Calculated properties

formula & space group & case & functional & average volume per atom [Å³ per atom] & measured \\
\hline
ordered ScSe$_{0.75}$S$_{0.25}$ & #65 & - & r2SCAN & 19.7 & - \\
SrFe12O19 & P63/mmc & - & r2SCAN+U & 10.9 & volume = 10.81 Å³/atom (293 K, diffraction) \\
Rb$_{3}$Au$_{3}$Sb$_{2}$ & #166 & - & r2SCAN+rVV10 & 32.2 & volume = 32.49 Å³/atom (diffraction) \\
InZr$_{3}$N$_{2}$ & #194 & - & r2SCAN & 15.6 & - \\
rocksalt CdO & - & - & r2SCAN & 13.0 & volume = 12.94 Å³/atom (diffraction) \\
InNbO$_{4}$ & #13 & - & r2SCAN & 12.1 & volume = 11.96 Å³/atom (diffraction) \\
P$_{4}$S$_{6}$ & #11 & - & r2SCAN+D4 & 23.9 & - \\
UZr$_{3}$Tc$_{4}$ & #47 & - & r2SCAN & 17.9 & - \\
Ba2AgO3 & Immm & - & r2SCAN & 18.2 & - \\
alpha-Sn & Fd-3m & - & r2SCAN & 35.4 & volume = 34.19 Å³/atom (diffraction) \\
ordered CdSnAs$_{0.5}$P$_{1.5}$ & #5 & - & r2SCAN & 26.2 & - \\
DyPt2Si2 & I4/mmm, tetragonal & - & r2SCAN & 17.0 & - \\
FeAl$_{2}$Si$_{2}$ & #12 & - & r2SCAN & 13.9 & - \\
alpha-Zn$_{2}$V$_{2}$O$_{7}$ & - & - & r2SCAN & 13.2 & Zn2V2O7 (C2/m): volume = 12.71 Å³/atom (diffraction) \\
Bi2Ta3S6 & P63/mcm & - & r2SCAN & 22.7 & - \\
CeNi$_{2}$Zn & #194 & - & r2SCAN & 15.4 & volume = 15.09 Å³/atom (293 K, diffraction) \\
ilmenite NaSbO$_{3}$ & #148 & - & r2SCAN+rVV10 & 12.8 & volume = 12.92 Å³/atom (diffraction) \\
CuAlW2O8 & C2/c & no spin & r2SCAN & 10.4 & - \\
K$_{2}$CeMnO$_{4}$ & #10 & - & r2SCAN+U & 15.5 & - \\
double perovskite Ba2YSbO6 & Fm-3m & - & r2SCAN & 15.0 & - \\
cubic spinel ZnIn$_{2}$O$_{4}$ & - & - & r2SCANh & 12.6 & - \\
ordered Mg$_{0.5}$Cd$_{0.5}$O & #141 & - & r2SCAN & 11.4 & - \\
CePt$_{3}$Si & #99 & - & r2SCAN & 18.4 & - \\
α-Cu3V2O8 & P-1 & - & r2SCAN+U+rVV10 & 11.7 & volume = 11.98 Å³/atom (diffraction) \\
Fe3NiAs4 & Pm & - & r2SCAN & 14.0 & - \\
SrCaSi & #62 & - & LAK & 30.3 & volume = 30.63 Å³/atom (diffraction) \\
VTe & #59 & without spin polarization & r2SCAN+rVV10 & 23.4 & VTe (P63/mmc): volume = 20.61 Å³/atom (diffraction) \\
AgCuZnGeTe4 & I-4 & - & r2SCAN+rVV10 & 28.3 & - \\
SrLaMnTaO$_{6}$ & #7 & - & r2SCAN+U & 13.3 & - \\
Zr$_{2}$S$_{3}$ & #11 & - & r2SCAN & 20.6 & - \\
rock-salt RbI & Fm-3m & - & r2SCAN & 50.6 & volume = 49.21 Å³/atom (diffraction) \\
VPt$_{8}$ & #139 & - & r2SCAN & 15.0 & - \\